Computed values

Formula  Space group  Case  Theory  Remark  Result  expt.
As1 In2 Sb1  No. 115  -  PET-OMat-S (machine-learned potential)  -  volume per atom 33.0 Å³ per atom  -
As2Se3 (arsenic triselenide)  No. 12  -  PBE+D3(BJ)  -  m_h* (harmonic average over directions) 0.243 m0  -
HgSe  P3221  -  HSE06@PBE  -  calculated largest eigenvalue gap in the neighborhood of the Fermi level 1.774 eV; calculated E_LUMO − E_HOMO 1.774 eV  HgSe (F-43m): band gap 0.0 eV (zero-gap material)
C3 Hf1 N3 Ti5  No. 6  -  PBE  -  N(E) within ~0.4 eV of E_F 0.318 states/eV per atom  -
BaZnOS (barium zinc oxysulfide)  No. 63  (100) surface, film 7.8 angstroms in thickness  HSEsol  -  calculated energy gap 3.19 eV  bulk BaZnOS (Cmcm): band gap 3.9 eV (powder, diffuse reflectance)
trigonal selenium  No. 152  point defect Li_i^{×}, +3% biaxial (0001) strain, 27-atom supercell, elemental reference states  rev-vdW-DF2  doubtful  formation energy E_f -0.78 eV  -
Li3MnO2F2  Cmmm  -  HSE03  -  calculated largest eigenvalue gap in the neighborhood of the Fermi level 4.620 eV; calculated E_LUMO − E_HOMO 4.620 eV; highest spin magnetic moment among all atomic sites 3.707 μ_B  -
Mo1 N2 Nb1  No. 187  (11-20) surface, film 4.3 angstroms in thickness  PET-MAD-S 1.6 (machine-learned potential)  -  E_surf 2.71 J m-2  -
S3 Se1 W2  No. 10  isolated sheet, 2-layer slab  rev-vdW-DF2  -  mean nearest-neighbor separation 2.434 angstrom; vertical distance between the top and bottom atoms 9.649 angstrom; average spacing between adjacent layers 6.235 angstrom  -
MnP-type PdSi  Pnma  (010) surface, 6.9 Å film  LDA  doubtful: it includes the strain energy of another functional's geometry  E_surf 1.69 J m-2  -
GeSiO4  I-4  Sb substituting for Ge, 1 in 5  BLYP+D3(BJ)  -  net magnetic moment of the simulation cell (spin only) 1 μ_B; highest spin magnetic moment among all atomic sites 0.342 μ_B  -
Y2CeH9  P-3m1  neutral H vacancy (next to 1 Ce, 10 H and 3 Y), 36-atom cell, from the pure elements  PBE  doubtful: it includes the strain energy of another functional's geometry  formation energy E_f -0.03 eV  -
Al3 As1 Ga1 Sb3  No. 160  -  PET-OMat-S (machine-learned potential)  -  volume per atom 28.4 Å³ per atom  -
monoclinic zirconia  -  point defect N_O (4-fold site), 12.5% N doping  RPBE  -  net magnetic moment of the simulation cell (spin only) 1 μ_B; highest spin magnetic moment among all atomic sites 0.570 μ_B  -
SbNi2AlO6  R3  -  PBE  -  highest spin magnetic moment among all atomic sites 1.474 μ_B  -
1T'-molybdenum ditelluride  -  isolated sheet, 2-layer slab  PBE+D3(BJ)  -  mean nearest-neighbor separation 2.732 angstrom; vertical distance between the top and bottom atoms 10.79 angstrom; average spacing between adjacent layers 6.676 angstrom  -
L12 NiAu3  -  (111) surface, film 9.1 angstroms in thickness  PBEsol  -  work function φ 5.31 eV  -
Al4 Ba1  No. 139  (100) surface, film 11.3 angstroms in thickness  PET-OMAD-S (machine-learned potential)  -  E_surf 0.78 J m-2  -
C1 N1 Nb2  No. 44  point defect S_N, 25% S doping  PBEsol  -  N(E) within ~0.4 eV of E_F 0.450 states/eV per atom  -
alpha-V2O5  Pmmn  (010) surface, 11.5 Å film  PBEsol  -  E_vac − E_VBM 6.63 eV  -
Cd2 Se1 Te1  No. 115  -  bond-order (force field)  -  bulk modulus 44 GPa  -
CsCl-type AuMg  -  (110) surface, film 4.6 angstroms in thickness  optB86b-vdW  -  work function φ 4.02 eV  -
Ge1 Hf1 Ni1 Si1  No. 11  -  PET-OMat-S (machine-learned potential)  -  Hill-averaged shear modulus G_H 34.46 GPa; VRH Young's modulus 94.85 GPa; Poisson's ratio from the Hill-averaged bulk and shear moduli 0.376; longitudinal wave speed c_L in a polycrystal 4.532 km/s; polycrystalline transverse sound velocity 2.018 km/s; Θ_D (elastic) 265.9 K  -
zinc-blende silicon carbide  -  -  WC  doubtful: it includes the strain energy of another functional's geometry  enthalpy of formation -0.28 eV/atom  formation enthalpy -0.338 eV/atom (β, cubic, 298 K)
Mg1 O8 Zn7  No. 38  point defect Ga_Zn (site 3 of 4), 1 out of 14  r2SCAN+D3(BJ)-ATM  doubtful: it includes the strain energy of another functional's geometry  substitutional energy -0.04 eV  -
Mo1 Se8 Ta1 W2  No. 25  point defect W_Se^{×} (site 1 of 4), 24-atom host supercell  optB88-vdW  -  N(E) within ~0.4 eV of E_F 0.091 states/eV per atom  -
Au1 Ge1 Sc1  No. 186  -  r2SCAN  doubtful: the average over energy may be far from the value at the Fermi level itself, and can even change the other way  N(E) within ~0.4 eV of E_F 0.392 states/eV per atom  -
MgPbI4  P-3m1  neutral Pb vacancy, 24-atom cell  LDA  -  net magnetic moment of the simulation cell (spin only) 0.001 μ_B; highest spin magnetic moment among all atomic sites 0.000 μ_B  -
AgP2SbSe6  C2  sheet, 1 layer  HSE06@PBE  -  E_vac − E_VBM 5.96 eV  -
C1 N3 Ti4  No. 166  point defect O_N (site 2 of 2), 8.33% O doping  WC  -  N(E) within ~0.4 eV of E_F 0.372 states/eV per atom  -
Al1 B2 P3  No. 156  (11-20) surface, film 8.5 angstroms in thickness  PBE+D3  -  calculated lowest direct band-gap energy E_dir 0.819 eV  -
InGa2AlP4  Pm  -  PBE  -  Ga–neighbour distance averaged over the 4 closest atoms 2.412 angstrom; In–neighbour distance averaged over the 4 closest atoms 2.522 angstrom  -